Computed values

IrPtAgAl intermetallic (space group P4mm) / PBE / density: 14.01 g/cm3 / average nearest-neighbor distance: 2.683 Å / a-axis length: 2.867 Å / average Ir-site bond length (12 nearest neighbors): 2.744 Å
zinc indium gallium oxide Zn3InGaO6 (space group R3m), at 3 GPa / WC / atomic volume: 11.7 Å^3/atom
NaCl-type SnSe / PBEsol / bulk modulus B_0: 55 GPa [experimental value: SnSe (alpha-SnSe, GeS type, orthorhombic Pnma): bulk modulus = 31.1 GPa (synchrotron powder XRD in DAC)]
ordered Ga0.5Al1.5NP (space group Pm) / LDA / calculated direct gap E_g,dir: 0.673 eV
K2TaSbO6 (space group P4/mmm) / PET-MAD-S 1.6 (machine-learned potential) / bulk modulus B_0: 177 GPa
WTaO4 (space group P-421m) / PET-OMat-S (machine-learned potential) (remark: doubtful: it relaxed to a cell whose proportions differ from the given one's by over 8%) / atomic volume: 12.6 Å^3/atom
LiMg2 intermetallic (space group P-6m2) / MEAM (force field) / polycrystalline shear modulus in the Voigt-Reuss-Hill approximation: 9.17 GPa / VRH Young's modulus: 24.52 GPa / energy difference ΔE with respect to the P-3m1 phase: -5.57 meV per atom
ordered Ga0.5Al0.5As (space group P3m1) / r2SCAN / atomic volume: 22.8 Å^3/atom
AuCuCd2Pb2 intermetallic (space group F222), +3% [001] uniaxial strain / PBEsol / density of states N(E) averaged over approximately E_F ± 0.2 eV: 0.362 states/eV per atom
Ga2Al2B3As7 (space group I-4m2) / PET-OMat-S (machine-learned potential) / atomic volume: 19.2 Å^3/atom
LiMgZnMn3O8 (space group R3m), (0001) in-plane biaxial strain of -1.5% / PBEsol / atomic volume: 9.6 Å^3/atom
L21 MnCo2Si, same cell size and shape as MnCo2Ge / PBE / magnetic moment: 1.25 μ_B/atom [experimental value: unstrained MnCo2Si (L2_1 full Heusler, Fm-3m): saturation moment per atom = 1.268 μB (4 K, neutron diffraction)]
ordered GeS0.2Te0.8 (space group Cm) / LDA / electron effective mass m*: 0.23 m₀
WZ InP / PBE / bulk modulus B_0: 60 GPa [experimental value: InP (F-43m): bulk modulus = 71 GPa (from measured elastic constants)]
fluorite TiO2 / HSEsol / calculated bandgap: 2.51 eV [experimental value: TiO2 (phase not stated): band gap = 3.2 eV (pure)]
Ga2AlB3Sb6 (space group P3m1) / PBE+D3 / density of states N(E) averaged over approximately E_F ± 0.4 eV: 0.403 states/eV per atom
CdZn6Se3Te4 (space group R3m), (0001) in-plane biaxial strain of +2% / r2SCAN / atomic volume: 27.6 Å^3/atom
B2 MgSc (space group Pm-3m) / PET-MAD-S 1.6 (machine-learned potential) / bulk modulus B_0: 52 GPa
Sr5Sb3O12 (space group P-1), +1.6% [010] uniaxial strain / PBE / longest Sr bond length in the first coordination shell: 3.096 Å / strain averaged over the two transverse directions: -0.467 %
SiC (space group P63/mmc) / LDA / formation energy per atom: 0.44 eV per atom [experimental value: SiC (3C, F-43m): formation enthalpy = -64 kJ/mol]
CdSnSiGeO7 (space group P1), -2.4% [010] uniaxial strain / PBEsol / atomic volume: 12.4 Å^3/atom
titanium aluminum arsenide TiAlAs (space group Fdd2), (001) in-plane biaxial strain of +1.2% / r2SCAN / longest Ti bond length in the first coordination shell: 2.925 Å / strain along the (001) plane normal: -0.331 %
GeSi3 (space group Cm), +0.75% uniaxial strain along [100] / HSE06@PBE / calculated direct gap E_g,dir: 1.274 eV
strontium titanium niobium oxide Sr3Ti2NbO9 (space group P4/mmm) / SevenNet-l3i5 (machine-learned potential) / bulk modulus B_0: 160 GPa